{"compound": "K2TaNbO6", "space_group": "P4mm, no. 99", "system": "+1% biaxial strain in the (001) plane", "method": "GW (G0W0 from PBE)", "calculated smallest direct gap [eV]": 3.412}
{"compound": "KLiTaNbO6", "space_group": "R3, no. 146", "method": "GGA-PBE", "heat of formation [eV/atom]": -2.6}
{"compound": "GeSi3O8", "space_group": "Pmmm, no. 47", "method": "rSCAN", "remark": "doubtful: it includes the strain energy of another functional's geometry", "heat of formation [eV/atom]": -2.6}
{"compound": "Li2TaVSe6", "space_group": "R3, no. 146", "method": "PET-OMAD-S (machine-learned potential)", "bulk modulus B0 [GPa]": 44}
{"compound": "Sn2GeSiO8", "space_group": "C2, no. 5", "system": "-3% uniaxial strain along [100]", "method": "GGA-PBEsol", "lattice constant a [angstrom]": 6.804, "cell parameter along the b axis [angstrom]": 7.028, "c [angstrom]": 7.710, "volumetric mass density [g/cc]": 4.199, "nearest-neighbor distance averaged over all atoms [angstrom]": 1.743, "minimum first-shell distance around O [angstrom]": 1.639}
{"compound": "Hf2ZrSnS8", "space_group": "P2/m", "system": "+2.4% biaxial strain in the (001) plane", "method": "PBE+D3(BJ)", "ΔE vs. the undeformed cell [meV atom⁻¹]": 10.91, "average of the two in-plane principal stresses (tension taken as positive) [GPa]": 3.361}
{"compound": "Lu2Se3", "space_group": "R-3c, no. 167", "system": "on the lattice of Lu2S3", "method": "r2SCAN meta-GGA", "nearest-neighbor distance averaged over all atoms [angstrom]": 2.646, "average Se-site bond length (4 nearest neighbors) [angstrom]": 2.693}
{"compound": "Al2SiO5", "space_group": "Cmcm, no. 63", "experiment": "Al2SiO5 (Pnma): band gap = 9.1 eV (single crystal, XPS valence edge plus core-level electron energy loss onset)", "method": "HSE06@PBE", "calculated smallest direct gap [eV]": 7.540}
{"compound": "AgWP2Se6", "space_group": "C2", "method": "rev-vdW-DF2", "volumetric mass density [g/cc]": 5.707, "nearest-neighbor distance averaged over all atoms [angstrom]": 2.325, "lattice constant a [angstrom]": 7.354, "cell parameter along the b axis [angstrom]": 10.57, "c [angstrom]": 6.837, "∠(a, c) of the conventional cell [degrees]": 115.0}
{"compound": "SnSi3C4", "space_group": "Cm, no. 8", "method": "PET-MAD-S 1.6 (machine-learned potential)", "remark": "without LO-TO splitting", "highest-frequency Γ mode without LO–TO splitting [cm-1]": 843}
{"compound": "monoclinic In2Ge2O7", "system": "+2.4% uniaxial strain along [001], other dimensions held", "method": "GGA-PBEsol", "nearest-neighbor distance averaged over all atoms [angstrom]": 1.833, "minimum first-shell distance around In [angstrom]": 2.135, "largest In–ligand distance in the first coordination shell [angstrom]": 2.232}
{"compound": "Pt8Ge3Si5", "space_group": "Pm, no. 6", "system": "+0.5% biaxial strain in the (001) plane", "method": "GGA-PBE", "largest Si–ligand distance in the first coordination shell [angstrom]": 2.973, "ε⊥ (normal to the (001) plane) [%]": -0.515}
{"compound": "Nb5C6", "space_group": "P63/mcm, no. 193", "method": "optB88-vdW", "electronic DOS in a window of about ±0.4 eV centered on the Fermi energy [states/eV per atom]": 0.322}
{"compound": "CdSnO2", "space_group": "P4mm", "system": "at 3 GPa", "method": "HSE06@PBE", "remark": "doubtful: the step to a band edge, which was taken from another method's bands, may not hold here", "calculated bandgap [eV]": 0.9}
{"compound": "Zn2NF", "space_group": "R3m, no. 160", "method": "GGA-PBEsol", "volumetric mass density [g/cc]": 5.119, "nearest-neighbor distance averaged over all atoms [angstrom]": 1.962, "lattice constant a [angstrom]": 3.333, "c [angstrom]": 16.57, "mean first-shell distance at the Zn site [angstrom]": 1.931}
{"compound": "Sc2GaAlO6", "space_group": "P-6m2, no. 187", "method": "GGA-PBEsol", "calculated smallest direct gap [eV]": 3.368}
{"compound": "Ba3ZrTi2O9", "space_group": "Amm2", "method": "rigid-ion Morse (force field)", "remark": "doubtful", "V/N [Å3/atom]": 13}
{"compound": "Ge4S7Se", "space_group": "P3m1", "system": "+3% biaxial strain in the (0001) plane", "method": "MACE-MPA-0+D3(BJ) (machine-learned potential)", "V/N [Å3/atom]": 21}
{"compound": "TaNbO5", "space_group": "P21/m, no. 11", "system": "+1.6% biaxial strain in the (001) plane", "method": "GGA-PBE", "largest Nb–ligand distance in the first coordination shell [angstrom]": 2.232, "ε⊥ (normal to the (001) plane) [%]": -1.279}
{"compound": "Eu4SnSb2", "space_group": "I-42d, no. 122", "method": "PBE+U", "largest on-site spin moment [μ_B]": 6.750}
{"compound": "HfVO4", "space_group": "I41md", "method": "GGA-PBE", "heat of formation [eV/atom]": -2.9}
{"compound": "Cu3Al3N2F6", "space_group": "P-4m2, no. 115", "method": "PET-MAD-S 1.6 (machine-learned potential)", "V/N [Å3/atom]": 10}
{"compound": "SiO2", "space_group": "P6322", "system": "-0.75% biaxial strain in the (11-20) plane", "experiment": "unstrained SiO2 (P3221): volume = 12.56 Å³/atom (298 K, diffraction)", "method": "Tersoff (force field)", "V/N [Å3/atom]": 16}
{"compound": "WVO4", "space_group": "P-421m, no. 113", "method": "rVV10+U", "magnetic moment per atom [μ_B/atom]": 0.2}